Simulation summary

ZnCa5O6 in C2/m, No. 12 | DD-RSH-CAM with spin-orbit coupling | theoretical excess of the least direct gap over the band gap by DD-RSH-CAM: 0.00 eV
Ti2RuO in P4/nmm | r2SCAN | energy of formation: -1.72 eV/atom
Fe3IrPd2 in Cmmm | r2SCAN | shear modulus: 80 GPa | Young's modulus: 211 GPa
Os2Mo3SiC in Fd-3m, No. 227 | PBEsol | shear modulus: 130 GPa | Young's modulus: 345 GPa
Y2Sr3P4 in Pmc21, No. 26 | r2SCAN | net moment: 0.00 μB/atom
Pt3Ge5 in P21/c, no spin | r2SCAN | energy of formation: -0.37 eV/atom
W2S5 in P3m1, No. 156 | r²SCAN+rVV10 | volume: 18.7 Å³/atom
TaMnBa2O6 in P42/mmc, No. 131 | r2SCAN | shear modulus: 79 GPa | Young's modulus: 203 GPa
Mg3BiO5 in P1, No. 1 | r²SCAN+rVV10 | volume: 12.3 Å³/atom
AlNi5P in P4/mmm, No. 123, (101) face, spin-unpolarized | r2SCAN | work function: 4.35 eV
AgCaTe2 in P1, No. 1 | r2SCAN | volume: 29.6 Å³/atom
W7Ge3 in P4/nmm, No. 129 | r2SCAN | density: 16.14 g/cm³ | energy above competing phases: 66 meV/atom | states at Fermi level: 0.19 per eV per atom
AuZn2SbO6 in P21/c, No. 14 | r²SCAN+rVV10 | energy of formation: -1.26 eV/atom
BiGaZnSe in P3m1, No. 156 | r²SCAN+D4 | density: 6.48 g/cm³ | energy above competing phases: 106 meV/atom | states at Fermi level: 0.02 per eV per atom
VMgO2 in I41/amd, No. 141 | r2SCAN | volume: 9.6 Å³/atom
GaGe2Sb in I-42d, No. 122, (114) face | r²SCAN+rVV10 | surface energy: 0.86 J/m2
MnLiF4 in I41md, No. 109 | r²SCAN+U | volume: 11.1 Å³/atom
Sn4As2Se in P-3m1, No. 164 | r²SCAN+rVV10 | net moment: 0.00 μB/atom
TaMg2N3 in Fddd, No. 70, (102) face | r2SCAN | surface energy: 1.50 J/m2
Mo9Si in P2/m, No. 10, spin-unpolarized | r2SCAN | density: 9.69 g/cm³ | cohesive energy: 5.60 eV/atom | states at Fermi level: 0.454 per eV per atom
Sr3BiN in Pm-3m | HSE06 with spin-orbit coupling | theoretical band gap: 0.60 eV; vs experiment: optical gap = 0.89 eV (at an unstated temperature, by diffuse reflectance, on a powder)
Sn3Au2Mn in P3m1, No. 156 | r2SCAN | energy of formation: -0.16 eV/atom
RhZnLa2Se6 in P21/c, No. 14 | r²SCAN+rVV10 | volume: 22.7 Å³/atom
FeMgSc2 in I4/mmm, No. 139 | r2SCAN | net moment: 0.34 μB/atom
Ag2AlO(BO3) in P21 | r2SCAN | volume: 13.4 Å³/atom
Mo2MnIr9 in R-3m, double counting: fixed, bands: r2scan, kelvin: 600 | r²SCAN+DMFT at 600 K with a fixed double counting | magnetic ions' share of the states at the poorer edge of the gap by DMFT, taken as 0 if there is no gap or a wide band sets it: 0.00 %
diiron nickel tetraoxide (NiFe2O4) in Pmma, No. 51, (001) face | r²SCAN+U (remark: may be polar) | surface energy: 1.40 J/m2
Ti3GaN4 in R-3m, No. 166 | r2SCAN | volume: 10.1 Å³/atom
NbHf5C6 in C2/m, No. 12 | anisotropic Eliashberg theory in r²SCAN | superconducting temperature by anisotropic Eliashberg theory in r2SCAN: 0.1 K
Mn5CrO6 in P42/mmc | r²SCAN+U | shear modulus: 27 GPa | Young's modulus: 76 GPa
OsTiBiO6 in P21, No. 4 | HSE06 | theoretical band gap: 2.04 eV
chromium(IV) oxide (CrO2) in Pmmn, No. 59 | r²SCAN+rVV10 | volume: 10.3 Å³/atom; vs experiment: CrO2 (P42/mnm): volume = 9.50 Å³/atom (diffraction)